First-principles data

optB88-vdW gives GeBi2Sb2Te7 (space group P3m1) a volume of 34.5 Å³ per atom.
DFT (PBE) gives Ta3TiC4 (space group Cmmm, orthorhombic) a volume of 10.8 Å³ per atom.
r2SCAN meta-GGA predicts that CuAl3 (space group C2/m, monoclinic) has a volume of 14.7 Å³ per atom.
PET-MAD-S 1.6 (machine-learned potential) predicts that Cu2O (space group Pn-3m) has a volume of 12.7 Å³ per atom. Measurements on it find a volume of 12.97 Å³/atom (diffraction).
DFT (PBEsol) gives Ta3Si5 (space group P4/mmm, tetragonal) (at 5 GPa) a volume of 14.5 Å³ per atom.
r2SCAN meta-GGA gives NbW (space group Cmmm) a volume of 16.8 Å³ per atom.
PET-OMat-S (machine-learned potential) predicts that CuZnSe2 (space group R3m, rhombohedral) (+1% biaxial strain in the (0001) plane) has a volume of 22.4 Å³ per atom.
DFT (PBEsol) predicts that Si2GeO6 (space group C222, orthorhombic) has a volume of 14.7 Å³ per atom.